Computed values

orthorhombic LuNbN2 in Pnma was studied in Boltzmann equation in r2SCAN (remark: without scattering by electrons; metallic, and in good metals electrons carry most of the heat; the lattice part leaves out scattering by electrons, so may be too high), where its highest-to-lowest directional ratio of lattice thermal conductivity κl at 300 K obtained by solving the BTE with r2SCAN force constants equals 1.85, its lattice thermal conductivity along the least conductive direction at 300 K (BTE, r2SCAN) equals 9.56 W/m-K and its average κL at 300 K (BTE, r2SCAN) equals 13.10 W/m-K.
monoclinic KAgZrTe3 in P2_1/m was studied in strained cells' stresses (r2SCAN+rVV10), where its longitudinal elastic constant cl (input to AMSET) equals 50 GPa.
Cu2MgSiSe3S in Cm was studied in DD-r2SCANH with spin-orbit coupling, where its bandgap difference (lowest direct − fundamental, DD-r2SCANH) equals 0.00 eV.
Within DFT (r2SCAN), dolomite-type MgSn(BO3)2 is found to have a V/N of 9.6 A^3/atom. Experimentally, MgSn(BO3)2 (R-3) has a volume of 9.55 Å³/atom (diffraction).
BaCu2Se2 in Pnma was studied in Boltzmann equation in r2SCAN+rVV10, where its relative coherence contribution to the lattice thermal conductivity at 300 K (BTE, r2SCAN) equals 23.00 %, its highest-to-lowest directional ratio of lattice thermal conductivity κl at 300 K obtained by solving the BTE with r2SCAN force constants equals 1.34, its lattice thermal conductivity along the least conductive direction at 300 K (BTE, r2SCAN) equals 0.75 W/m-K, its mean phonon Γ/ω at 300 K (r2SCAN BTE) equals 6.80 % and its average κL at 300 K (BTE, r2SCAN) equals 0.86 W/m-K. Measurements on it find a thermal conductivity of 1.06 W/(m K) (polycrystal, 97% dense, 303 K, laser flash).
MgZr3O in Cmcm was studied in DFT (r2SCAN), where its mass per unit volume equals 5.63 g cm⁻³, its decomposition energy ΔEd (compound minus competing phases) equals 85 meV atom⁻¹, its cohesive energy per atom equals 5.46 eV per atom and its DOS(EF) equals 0.56 per eV per atom.
Within DFT-PBEsol, the (001) surface of Hf4TiN4 in I4/m is found to have a surface energy γ of 1.71 J/m2.
Within G0W0 from r2SCAN, with spin-orbit coupling where it matters, at 300 K, rhombohedral ordered Cd0.8Zn0.2Se in R3m is found to have a p-type DOS effective mass md* at the G₀W₀ level of 0.75 m_0.
Within DFT (r2SCAN), tetragonal AgAl3As2Te2 in P-4m2 is found to have an attenuation length at a wavelength of 30.4 nm from time-dependent DFT of 62.1 nm, an attenuation length at a wavelength of 58.4 nm from time-dependent DFT of 39.3 nm, a TDDFT reflectance at 30.4 nm of 0.07 % and a TDDFT reflectance at 58.4 nm of 2.62 %.
rhombohedral PbSnO3 in R-3 was studied in HSE06+D3, where its calculated minimum direct band gap equals 2.28 eV, its mass per unit volume equals 7.13 g cm⁻³ and its decomposition energy ΔEd (compound minus competing phases) equals 588 meV atom⁻¹. Experiment gives PbSnO3 (phase not stated) a density of 8.1 g/cm³. Experiment gives PbSnO3 (Fd-3m) a band gap of 2.8 eV (powder, UV-vis diffuse reflectance).
monoclinic Gd2SnO5 in C2/c was studied in HSE06, on the structure from r2SCAN+U, of the electrons alone, at long wavelengths, where its optical index n equals 1.979 and its refractive index anisotropy (Δn) equals 0.045.
Within DFT (r2SCAN), tetragonal ordered MgSe0.5S0.5 in P-4m2 is found to have a magnetization M of 0.00 μB/atom.